compound, symmetry, case, measured, theory, remark, result
tetragonal O1 Sb1 Se1, I4/mmm, in the BiSeO lattice, -, PBEsol, -, computed band gap 0.00 eV
InSbSSe2, P3m1, -, -, optPBE-vdW, without LO-TO splitting, top optical phonon 213 cm⁻¹
monoclinic As2 Ga1 In3 P1 Sb1, Cm, -, -, HSE06, -, energy of formation -0.30 eV per atom
rhombohedral Ba1 Bi2 O6 Zr1, R-3, external pressure of 4.5 GPa, -, r²SCAN, -, lowest optical phonon at the zone centre (negative if imaginary) 46.00 cm⁻¹; mean electronic relative permittivity 4.872; long-wavelength refractive index (mean over directions) 2.207; birefringence (extraordinary less ordinary index) -0.053
orthorhombic Cd3 Mn1 O4, Pmmm, -, -, r²SCAN, -, volume 12.5 Å³ per atom
orthorhombic In1 N5 Sc3 Y1, Imm2, -, -, PBE0, -, volume 12.2 Å³ per atom
hexagonal Cs1 Li1 S1, P63/mmc, -, -, LDA, -, energy of formation -1.27 eV per atom
orthorhombic Hf2 Mo1 N3, Immm, -, -, PET-MAD-S 1.6 (machine-learned potential), -, volume 11.1 Å³ per atom
tetragonal Cr1 Mn1 V4, P4/mmm, -, -, SCAN+rVV10, -, energy of formation -0.10 eV per atom
monoclinic Al1 Ga3 N3 Sb1, Cm, biaxially strained by +2.4% in the (001) plane, -, LDA, -, density of states within about 0.2 eV of the Fermi level 0.037 states/eV per atom
monoclinic Hg1 Mo1 O4, C2/c, [100] axis strained uniaxially by +2.4%, -, PBEsol, without LO-TO splitting, top optical phonon 901 cm⁻¹
Ca3S2Se, P-3m1, -, -, PBEsol, -, energy of formation -2.15 eV per atom
CaAgAs, F-43m, -, CaAgAs (P-62m): volume 21.32 Å³/atom (diffraction), r2SCAN+D3(BJ), -, volume 22.8 Å³ per atom
monoclinic Ag2 In2 S1 Se3, C2, -, -, r2SCAN+D4, doubtful: it includes the strain energy of another functional's geometry, energy of mixing from AgInSe2 and AgInS2 in the I-42d structure 0.939 meV/atom
trigonal C2 In2 Ti1 Zr3, P3m1, -, -, r2SCAN+SOC, -, density of states within about 0.2 eV of the Fermi level 0.272 states/eV per atom
Cu2ZnSiS4, Pc, -0.75% biaxial strain in the (001) plane, -, r²SCAN, -, longest distance from Si to its first shell of neighbours 2.148 Å; strain normal to the (001) plane 0.655 %